Computed values

According to r²SCAN, Ba1 Te1 [R3m, no. 160] has an average volume per atom of 44.2 A^3/atom. Experimentally, Ba1 Te1 (Fm-3m) has a volume of 42.62 Å³/atom (diffraction).

According to GGA-PBEsol, In1 N2 Sc1 [P-4m2, no. 115] has an average volume per atom of 14.8 A^3/atom.

According to GGA-PBEsol, As1 Mn2 [P4/nmm, no. 129] (uniaxial [100] strain of +2%) has an average volume per atom of 13.1 A^3/atom. In experiments on unstrained As1 Mn2 (P4/nmm), the volume is 14.86 Å³/atom (diffraction).

According to spline MEAM (force field), Si [C2/m] has an average volume per atom of 20.3 A^3/atom. In the lab, Si (Fd-3m) shows a volume of 20.02 Å³/atom (diffraction).

According to PET-OMat-S (machine-learned potential), Al1 Pd2 Ta1 [P4/mmm, no. 123] has an average volume per atom of 15.3 A^3/atom.

According to GGA-PBEsol, CdMg4O5 [I-4m2] has an average volume per atom of 12.7 A^3/atom.

At the HSE level, Ca1 O6 Ta2 [P4/mmm, no. 123] shows an average volume per atom of 13.4 A^3/atom. As measured, Ca1 O6 Ta2 (Pnma) has a volume of 12.41 Å³/atom (diffraction).

At the r²SCAN level, Ga2 In1 Te2 [Cm, no. 8] shows an average volume per atom of 26.8 A^3/atom.

According to GGA-PBEsol, Ge2 Si4 W3 [C222, no. 21] has an average volume per atom of 13.8 A^3/atom.

At the r²SCAN level, Al2 In1 N3 [P-3m1, no. 164] shows an average volume per atom of 9.7 A^3/atom.

At the r²SCAN level, Cu1 Li1 S1 [P-6m2, no. 187] shows an average volume per atom of 15.5 A^3/atom.

According to r²SCAN, Ca2 Ir1 Si1 [Amm2, no. 38] has an average volume per atom of 24.1 A^3/atom.

According to mBEEF, Al2 Bi1 Sb1 [I-42d, no. 122] has an average volume per atom of 30.7 A^3/atom.

According to PET-OMat-S (machine-learned potential), Cs1 La1 S2 [R-3m, no. 166] has an average volume per atom of 33.1 A^3/atom.

At the GGA-PBEsol level, Ba1 Cu2 Mg1 [R-3m, no. 166] shows an average volume per atom of 23.8 A^3/atom.

According to r²SCAN, Pd1 Zn5 [P2/m, no. 10] has an average volume per atom of 13.9 A^3/atom.